Simulation summary

W2V2SeTe7 (space group P3m1) by PBEsol => magnetization M 0.14 μB/atom
cubic LiTi$_2$S$_4$ (space group #227) by GFN1-xTB (tight binding) => volume per atom 16.9 Å3/atom
3R-MoSe$_2$, under biaxial strain of -0.75% in the (0001) plane by GFN1-xTB (tight binding) (remark: doubtful: it relaxed to a cell whose proportions differ from the given one's by over 8%) => softest optical mode frequency at q = 0 (negative if unstable) 132.8 cm-1
rock-salt CoO by r2SCAN (remark: not the ground state) => average DOS within approximately ±0.2 eV of the Fermi level 1.791 states/eV per atom, average v$_F$ 0.903 10⁵ m/s, spin polarisation of the electronic states near the Fermi level -99.74 %, highest spin moment of any atom 2.642 μ_B; vs expt.: ordered moment 3.8 μB (NaCl type, for Co, extrapolated to 0 K)
β-Ag$_2$Se, under biaxial strain of -0.75% in the (001) plane by LDA (remark: doubtful: it relaxed to a cell whose proportions differ from the given one's by over 8%) => volume per atom 18.7 Å3/atom; vs expt.: unstrained Ag2Se (P212121): volume 19.80 Å³/atom (diffraction)
Tl2Ba2CuO6 (space group I4/mmm), +4.5% uniaxial strain along [110], other dimensions held by PBE => average DOS within approximately ±0.4 eV of the Fermi level 0.109 states/eV per atom, longitudinal stress in uniaxial tension (+) or compression (−) 4.579 GPa
tetragonal KNaPbN$_2$ (space group #115), +1.5% axial strain in the [110] direction by PBEsol (remark: doubtful) => average DOS within approximately ±0.2 eV of the Fermi level 0.171 states/eV per atom
cubic AlN (space group #216), under biaxial strain of -1.6% in the (001) plane by PBE => ε$_s$ 8.6; vs expt.: AlN (F-43m): static permittivity 8.07 (film, from the ellipsometric dielectric function)
SrAl3Ga (space group F222) by PBE+D3(BJ) => average DOS within approximately ±0.4 eV of the Fermi level 0.251 states/eV per atom
cubic Re$_3$MoO$_{12}$ (space group #229) by PBEsol => calculated VBM–CBM gap 0.00 eV
cubic AgCuCoSn (space group #216), at p = 10 GPa by SevenNet-l3i5 (machine-learned potential) => volume per atom 14.4 Å3/atom
Cu (space group Fm-3m) by PBEsol => volume per atom 11.2 Å3/atom; vs expt.: volume 11.50 Å³/atom (diffraction)
orthorhombic CaTi$_2$O$_4$ (space group #63), -0.8% axial strain in the [010] direction by GFN1-xTB (tight binding) => volume per atom 7.4 Å3/atom; vs expt.: unstrained CaTi2O4 (Cmcm): volume 10.87 Å³/atom (diffraction)
rock-salt SiC (space group #225) by PBE => calculated VBM–CBM gap 0.00 eV; vs expt.: SiC (6H): band gap 3.0 eV (approximate value)
hexagonal SiGe (space group #187) by HSE06 => calculated VBM–CBM gap 0.69 eV; vs expt.: Si0.5Ge0.5 (alloy, amorphous): optical gap 1.43 eV (film, hydrogenated a-Si,Ge:H, about 50 at.% Ge, magnetron sputtered, Tauc plot)
trigonal Ge$_3$C (space group #156) by PET-OMat-S (machine-learned potential) => volume per atom 17.6 Å3/atom
VTiSi2 (space group Cmmm), +3% uniaxial strain along [001] by r2SCAN => a 3.413 angstrom, b 4.184 angstrom, unit-cell edge length c 7.656 angstrom, D$_{calc}$ 4.709 g/cc, avg. NN distance r$_{NN}$ 2.536 angstrom, d$_{min}$(Si–first shell) 2.507 angstrom
trigonal GaAlP$_2$ (space group #156), at p = 2 GPa by GFN1-xTB (tight binding) => volume per atom 21.3 Å3/atom
TaSn4S10 (space group P-3m1), -1.6% uniaxial strain along [1-100] by rVV10 => ⟨ε$_⊥$⟩ 0.457 %
orthorhombic InAl$_2$P$_3$ (space group #25), under biaxial strain of -1.2% in the (010) plane by PBE => longest center-to-vertex distance in the Al coordination polyhedron 2.406 angstrom, strain perpendicular to the (010) plane 0.785 %
hexagonal WMoS$_2$Te$_2$ (space group #187) by optB88-vdW => enthalpy of formation -0.43 eV per atom
tetragonal Rb$_5$PH$_2$ (space group #123) by PBEsol+D3(BJ) (remark: doubtful: it includes the strain energy of another functional's geometry) => enthalpy of formation -0.15 eV per atom
wurtzite CdTe (space group #186), under biaxial strain of +1% in the (0001) plane by SevenNet-0 (machine-learned potential) => volume per atom 36.8 Å3/atom; vs expt.: unstrained CdTe (F-43m): volume 34.01 Å³/atom (diffraction)
orthorhombic KMgCrF$_6$ (space group #74) by PBE+U => enthalpy of formation -3.36 eV per atom